Within DFT (PBE), tetragonal Al10Ni3Rh2 (space group P4/mmm) is found to have a volume of 16.0 Å³ per atom.
Ga2ScN3 (space group P63mc) was studied in r2SCAN+rVV10, where its theoretical band gap equals 2.43 eV.
cubic LiCd2Ge (space group F-43m) (at p = 4.5 GPa) was studied in DFT (PBE), where its volume equals 18.5 Å³ per atom.
Within DFT (PBE), tetragonal TeMoO6 (space group P4/mmm) (remark: doubtful) is found to have a density of states within about 0.2 eV of the Fermi level of 0.030 states/eV per atom.
orthorhombic SnZrHf2O8 (space group Pmm2) was studied in DFT (PBEsol), where its electron effective mass equals 0.44 electron masses.
Within DFT (r2SCAN), orthorhombic Cu3InO2 (space group Pmma) is found to have a lattice constant b of 5.776 Å, a lattice constant c of 4.550 Å, a density of 6.022 g/cm³ and a mean distance to the nearest neighbour of 1.937 Å.
rhombohedral ordered SnS0.75Se0.25 (space group R-3m) (at p = 1.5 GPa) was studied in WC, where its volume equals 24.3 Å³ per atom.
Within PBE+U, ilmenite-type NiMnO3 (biaxially strained by -2.4% in the (11-20) plane, cell otherwise fixed) is found to have a magnetic moment of 0.20 μB per atom. Experiment gives unstrained NiMnO3 (R-3) a saturation moment per atom of 0.088 μB (298 K, room temperature, not ground state).
monoclinic ordered HgS0.6Se0.4 (space group Cm) was studied in AM05 (remark: doubtful: it includes the strain energy of another functional's geometry), where its formation energy equals -0.28 eV per atom.
hexagonal Cu3Co5 (space group P-6m2) was studied in EAM (force field), where its shear modulus (Hill average) equals 57.71 GPa, its Young's modulus (Hill average) equals 154.0 GPa, its elastic constant C11 equals 242.9 GPa, its elastic constant C12 equals 134.4 GPa, its elastic constant C13 equals 89.55 GPa and its elastic constant C33 equals 277.4 GPa.
Within PET-OMat-S (machine-learned potential), tetragonal Ti5C2N3 (space group I4/mmm) is found to have a shear modulus (Hill average) of 180.4 GPa, a Young's modulus (Hill average) of 436.7 GPa, an elastic constant C11 of 483.7 GPa, an elastic constant C12 of 149.6 GPa, an elastic constant C13 of 120.6 GPa and an elastic constant C33 of 510.6 GPa. When TiC0.40N0.60 (alloy, Fm-3m) is measured, the shear modulus is 199 GPa (296 K, surface Brillouin scattering). When TiC0.40N0.60 (rocksalt (B1), Fm-3m) is measured, the Young's modulus is 473 GPa (ceramic, 296 K, surface Brillouin scattering).
Within DFT (LDA), orthorhombic VW3S8 (space group Imm2) (uniaxially strained by +1% along [100]) is found to have a density of states within about 0.4 eV of the Fermi level of 0.231 states/eV per atom, an energy relative to the unstrained cell of 1.239 meV/atom and a uniaxial stress, positive in tension of 2.357 GPa.
Within DFT (PBEsol), trigonal SrLi2SiO4 (space group P3_121) is found to have a lattice constant a of 5.012 Å, a lattice constant c of 12.42 Å, a density of 3.569 g/cm³, a mean distance to the nearest neighbour of 1.833 Å, a shortest distance from O to its first shell of neighbours of 1.649 Å and a longest distance from O to its first shell of neighbours of 1.655 Å. In experiments on it, a = 5.023, c = 12.457 Å.
Within DFT (r2SCAN), orthorhombic ordered Hg0.5Cd0.5Se0.5Te0.5 (space group Pmm2) (fixed HgZnSeTe cell) is found to have a theoretical smallest direct gap of 0.227 eV.
Within DFT (PBEsol), Ni (antiferromagnetic order between adjacent (111) planes) (remark: doubtful) is found to have a density of states within about 0.4 eV of the Fermi level of 2.079 states/eV per atom.
Within WC, hexagonal Ti5Zr (space group P-6m2) (at p = 20 GPa) is found to have a theoretical band gap of 0.00 eV.
Within DFT (PBEsol), monoclinic SnNiAg2 (space group Pm) (biaxial ε∥ = +0.75%, (001) plane) is found to have a volume of 16.4 Å³ per atom.
trigonal SnPtS2Se2 (space group P3m1) was studied in PBE+D3(BJ), where its density equals 6.838 g/cm³, its mean distance to the nearest neighbour equals 2.541 Å, its lattice constant a equals 3.695 Å, its lattice constant c equals 11.00 Å and its mean distance from the Pt site to its 6 nearest neighbours equals 2.469 Å.
24R-ZnS (space group R3m) was studied in PET-OMat-S (machine-learned potential), where its volume equals 20.2 Å³ per atom. Experiment gives ZnS (10-layer polytype, P63mc) a volume of 19.76 Å³/atom (diffraction).
Within r2SCAN+rVV10, Sr2HfZrO6 (space group Fm-3m) is found to have a volume of 14.0 Å³ per atom.
Within DFT (LDA), Hf2S3Se (space group P3m1) (at 2 GPa) (remark: doubtful: the gap is so narrow that the bands may be inverted) is found to have an electron effective mass of 0.47 electron masses.
Within PET-OMat-S+D3(BJ) (machine-learned potential), BiSbSe3 (space group R3m) is found to have a formation energy of -0.34 eV per atom.
orthorhombic PbSiO3 (space group Cmcm) was studied in PBE+D3(BJ), where its formation energy equals -1.86 eV per atom. Experiment gives PbSiO3 (phase not stated) a formation enthalpy of -1145.7 kJ/mol (298 K).
Within MACE-MPA-0 (machine-learned potential), tetragonal ZrRuSr2O6 (space group I4/m) is found to have a volume of 13.5 Å³ per atom.